| Crystal | Symmetry | System | Functional | Remark | Result | lab value |
|---|---|---|---|---|---|---|
| CsNiCl3 | P63/mmc | -1.2% uniaxial strain along [0001] | vdW-DF-cx | - | net moment 0.40 μB per atom | - |
| BaCd2P2 | P-3m1 | - | CHGNet 0.3.0 (machine-learned potential) | - | elastic constant C44 9.15 GPa; Poisson's ratio (Hill average) 0.366; longitudinal speed of sound in a polycrystal 3.000 km/s; transverse speed of sound in a polycrystal 1.381 km/s; elastic Debye temperature 155.6 K | - |
| CPd4 | Pm-3m | - | PBE | - | density of states at the Fermi level 0.823 states/eV per atom | - |
| Al3As6Ga2In | P31m | - | MACE-MPA-0 (machine-learned potential) | - | elastic constant C44 24.02 GPa; Poisson's ratio (Hill average) 0.307; Vickers hardness (empirical estimate) 4.539 GPa; longitudinal speed of sound in a polycrystal 4.935 km/s; transverse speed of sound in a polycrystal 2.604 km/s; elastic Debye temperature 298.5 K | - |
| BeSeTeZn | P3m1 | under biaxial strain of +3% in the (0001) plane, other dimensions fixed | PBEsol | - | mean distance to the nearest neighbour 2.443 Å; shortest distance from Te to its first shell of neighbours 2.453 Å; longest distance from Te to its first shell of neighbours 2.578 Å | - |
| Mg2O5Zn3 | Cm | under biaxial strain of -1.5% in the (001) plane | r2SCAN | - | volume 11.7 Å³ per atom | - |
| Bi2Ca2OSr2 | Imm2 | - | PBE | without LO-TO splitting | top optical phonon 324 cm⁻¹ | - |
| cubic InN | - | - | GFN1-xTB (tight binding) | - | volume 17.4 Å³ per atom | InN (P63mc): volume = 15.39 Å³/atom (diffraction) |
| FeNi | R-3m | - | PBEsol | - | density 8.855 g/cm³; mean distance to the nearest neighbour 2.469 Å; lattice constant a 2.469 Å; lattice constant c 12.21 Å; shortest distance from Ni to another atom 2.469 Å | FeNi (tetrataenite, P4/mmm): density = 8.275 g/cm³ (calculated from cell) |
| Fe6NbSi6 | P6/mmm | - | SevenNet-0 (machine-learned potential) | - | lowest optical phonon at the zone centre (negative if imaginary) 56.83 cm⁻¹ | - |
| rutile O2Ti | P4_2/mnm | - | PBE | - | computed band gap 1.89 eV | band gap = 3.0 eV (rutile, bulk) |
| CaGe4LaLi4 | C2/m | - | PBE | - | volume 20.4 Å³ per atom | - |
| As2Ga3Sb | Imm2 | under biaxial strain of -3% in the (100) plane | HSE06@PBE | - | computed band gap 0.87 eV | - |
| M'-type O4TaY | - | under biaxial strain of +1.2% in the (001) plane | PBEsol | - | volume 12.3 Å³ per atom | unstrained O4TaY (P2/c): volume = 12.25 Å³/atom (diffraction) |
| AlCo2Ni | Pmmm | - | EAM (force field) | doubtful: it relaxed to a cell whose proportions differ from the given one's by over 8%; without LO-TO splitting | top optical phonon 314 cm⁻¹ | - |
| GaIn3SSe3 | P3m1 | under biaxial strain of -1.5% in the (0001) plane | PBE+D3(BJ) | - | volume 26.7 Å³ per atom | - |